## Cd2Sn2As2BiSb (space group No. 5)
HSE06 results
volume: 32 Å³ per atom

## AuYTe2 (space group No. 160), in the AgYTe2 lattice
r²SCAN+D3(BJ) results
mean distance to the nearest neighbour: 2.859 Å
mean distance from the Au site to its 3 nearest neighbours: 2.781 Å

## ZnPt2In (space group No. 25)
SCAN results
density of states within about 0.2 eV of the Fermi level: 0.250 states/eV per atom
mean Fermi velocity: 11.36 10⁵ m/s

## ScHfMo4 (space group F-43m), at 5 GPa
PET-OMat-S (machine-learned potential) results
remark: without LO-TO splitting
highest zone-center phonon: 342 cm⁻¹

## Sr4N2HBr (space group No. 166)
PET-OMAD-S+D3(BJ) (machine-learned potential) results
elastic constant C44: 28.70 GPa
Poisson's ratio (Hill average): 0.218
longitudinal speed of sound in a polycrystal: 4.347 km/s
transverse speed of sound in a polycrystal: 2.610 km/s
elastic Debye temperature: 314.0 K

## In2Ga2TeS5 (space group Cm)
BEEF-vdW results
formation energy: -0.6 eV per atom

## La2PdCu (space group No. 38)
MACE-MPA-0 (machine-learned potential) results
shear modulus (Hill average): 11.25 GPa
Young's modulus (Hill average): 31.15 GPa
Poisson's ratio (Hill average): 0.384
longitudinal speed of sound in a polycrystal: 2.876 km/s
transverse speed of sound in a polycrystal: 1.248 km/s
elastic Debye temperature: 142.2 K

## Sc4SeS3Cl4 (space group No. 42)
HSE06+D3 results
mean distance from Se to its 4 nearest neighbours: 2.661 Å

## In3Al3NP5 (space group P3m1)
GFN1-xTB (tight binding) results
remark: without LO-TO splitting
highest zone-center phonon: 437 cm⁻¹

## CdSc2Se4 (space group P-42m)
DD-r²SCANH results
computed smallest direct gap: 3.429 eV

## IrO2 (space group No. 136), +2% strain applied along the [100] axis
revTPSS results
volume: 11 Å³ per atom
experimental value: unstrained IrO2 (P42/mnm): volume = 10.68 Å³/atom (diffraction)

## hcp Ca (space group P63/mmc)
PBEsol results
elastic constant C33: 41.99 GPa
elastic constant C44: 8.03 GPa
highest zone-centre vibration of the computed cell: 160.6 cm⁻¹
Poisson's ratio (Hill average): 0.277
longitudinal speed of sound in a polycrystal: 4.339 km/s
transverse speed of sound in a polycrystal: 2.409 km/s
experimental value: Ca (Fm-3m): transverse speed of sound = 2.49 km/s; Ca (fcc (A1), Fm-3m): longitudinal speed of sound = 4180 m/s (348 K); Ca (fcc, Fm-3m): Poisson's ratio = 0.31 (polycrystal)

## La2PtGe3 (space group No. 44)
BLYP results
remark: doubtful: it includes the strain energy of another functional's geometry
formation energy: -0.8 eV per atom

## AgHg2GaS4 (space group No. 121)
HSE06 results
volume: 24 Å³ per atom

## Pb4Zr3O10 (space group No. 139)
WC results
formation energy: -2.3 eV per atom

## K2MgZnAs2 (space group No. 115)
r2SCAN results
remark: doubtful
hole mass (harmonic mean over directions): 0.532 m_e